Calculated properties

Experimentally, Mg2SiO4 (Pnma) at ambient pressure has a volume of 10.37 Å³/atom (diffraction). We ran r2SCAN meta-GGA on Mg2SiO4 (magnesium orthosilicate) in Cmc2_1 (under 20 GPa pressure) and found that its average volume per atom is 8 Å³ per atom.

When Y2SnAlC in P4/mmm is calculated with HSE06 hybrid DFT (remark: without LO-TO splitting), the highest-frequency Γ mode without LO–TO splitting is 695 cm^-1.